Within DFT-PBE, Sr2HfRuO6 (space group I4/m) ((100) plane strained biaxially by +2%, remaining dimensions unchanged) is found to have a density of states within about 0.2 eV of the Fermi level of 0.295 states/eV per atom, a spin polarisation near the Fermi level of -99.24 %, a largest spin moment on one atom of 1.406 μB and a mean in-plane stress, positive in tension of 7.111 GPa.
PtCuAl (space group F-43m) was studied in WC, where its theoretical band gap equals 0.0 eV.
Within PBE+U, Sr3V2O6 (space group C2/m) is found to have a volume of 15 Å³/atom.
wurtzite MgO was studied in DFT-PBE, where its volume equals 12 Å³/atom. When MgO (Fm-3m) is measured, the volume is 9.35 Å³/atom (300 K, diffraction).